First-principles data

1. C8H7NO2 in P21: PBE0+SOC calculated minimum direct band gap 4.162 eV
2. BaCuSbTe<sub>3</sub> in P2<sub>1</sub>/m, No. 11: hybrid DFT (HSE06) calculated minimum direct band gap 1.108 eV
3. As<sub>5</sub>P, 2D form: hybrid DFT (HSE06) calculated minimum direct band gap 0.787 eV
4. 1T-PtS<sub>2</sub> in P-3m1, No. 164, [11-20], [0001] shear strain component = +6.75%: r²SCAN+D3(BJ) calculated minimum direct band gap 0.837 eV
5. ordered SnS<sub>0.2</sub>Se<sub>0.6</sub>Te<sub>0.2</sub> in I4mm, No. 107, -2% [001] uniaxial strain: HSE03 (remark: doubtful: the gap is so narrow that the bands may be crossed or inverted) calculated minimum direct band gap 0.145 eV
6. Ga<sub>4</sub>B<sub>3</sub>P<sub>7</sub> in R3, No. 146, keeping the Ga<sub>4</sub>B<sub>3</sub>As<sub>7</sub> lattice: DD-r²SCANH calculated minimum direct band gap 2.849 eV
7. ScTiNO2 in Imma: hybrid DFT (HSE06) calculated minimum direct band gap 0.923 eV, median optical excitation energy 5.998 eV
8. Hg<sub>2</sub>Zn<sub>5</sub>S<sub>5</sub>Se<sub>2</sub> in R3m, No. 160: hybrid DFT (HSE06) calculated minimum direct band gap 1.708 eV
9. WMo3S6Se2 in Imm2: hybrid DFT (HSE06) calculated minimum direct band gap 1.483 eV
10. ordered Sn<sub>1.5</sub>Si<sub>1.5</sub>N<sub>4</sub> in C2, No. 5, +0.5% [001] uniaxial strain: evGW0@r²SCAN calculated minimum direct band gap 3.123 eV
11. Zr<sub>2</sub>PtS<sub>6</sub> in P-31m, No. 162, (0001) biaxial strain, ε = +2%: M06-2X calculated minimum direct band gap 4.423 eV, median optical excitation energy 7.695 eV
12. C<sub>14</sub>H<sub>4</sub>F<sub>6</sub>N<sub>4</sub> in P-1, No. 2: HSE06+D3(BJ) calculated minimum direct band gap 3.487 eV, G<sub>VRH</sub> 3.81 GPa, VRH-averaged elastic modulus E 10.08 GPa, ν<sub>H</sub> 0.324
13. Co4As4Te3Se in R3: DFT (LDA) calculated minimum direct band gap 0.580 eV
14. ZrS<sub>2</sub>I<sub>2</sub> in P-1, No. 2: ωB97X calculated minimum direct band gap 6.832 eV
15. Cu<sub>4</sub>Cd<sub>2</sub>HfSnS<sub>8</sub> in Amm2, No. 38, -1.6% [100] uniaxial strain: DFT (r2SCAN) calculated minimum direct band gap 0.774 eV
16. ordered Sr<sub>0.5</sub>Ca<sub>0.5</sub>SnO<sub>3</sub> in Pmn2<sub>1</sub>, No. 31: hybrid DFT (HSE06) calculated minimum direct band gap 3.847 eV
17. chalcopyrite AgGaS2 in I-42d, +1% uniaxial strain along [100]: hybrid DFT (HSE06) calculated minimum direct band gap 2.273 eV, energy relative to the unstrained structure 0.255 meV per atom, axial stress under uniaxial loading (tensile positive) 0.432 GPa; vs experiment: unstrained AgGaS2 (I-42d): band gap = 2.62 eV (298 K)
18. C<sub>8</sub>H<sub>9</sub>NSe in P-1, No. 2, P = 1 GPa: DD-RSH-CAM calculated minimum direct band gap 3.808 eV
19. ordered In<sub>0.375</sub>Ga<sub>0.125</sub>Al<sub>0.5</sub>Sb<sub>0.125</sub>As<sub>0.875</sub> in Pm, No. 6, (100) biaxial strain, ε = +1.2%: hybrid DFT (HSE06) calculated minimum direct band gap 0.754 eV, energy relative to the unstrained structure 2.526 meV per atom, mean in-plane stress (negative in compression) 1.351 GPa
20. lonsdaleite Si, [0001], [1-100] shear strain component = +1.5%: DFT (PBEsol) calculated minimum direct band gap 0.950 eV; vs experiment: unstrained Si (phase not stated): smallest direct gap = 3.4 eV (4 K)
21. LiBa<sub>2</sub>CuSb<sub>2</sub> in P-6m2, No. 187: GW (G0W0 from HSE06) calculated minimum direct band gap 1.201 eV
22. α-BiFeO<sub>3</sub>: HISS calculated minimum direct band gap 4.259 eV, largest on-site spin moment 4.144 μ_B; vs experiment: ordered moment = 3.9 μB (for Fe, give or take 0.2, including the spin that spreads onto neighbouring oxygen, at 5 K, by inelastic neutron scattering, on a single crystal)
23. SiO<sub>2</sub> in P6<sub>3</sub>22, No. 182, -1.6% [11-20] uniaxial strain: hybrid DFT (HSE06) calculated minimum direct band gap 7.407 eV, median optical excitation energy 15.91 eV; vs experiment: unstrained SiO2 (P42/mnm): optical gap = 8.75 eV (single crystal, 290 K, optical absorption threshold)
24. CdIn<sub>4</sub>P<sub>4</sub>Se in R3m, No. 160: hybrid DFT (HSE06) calculated minimum direct band gap 1.239 eV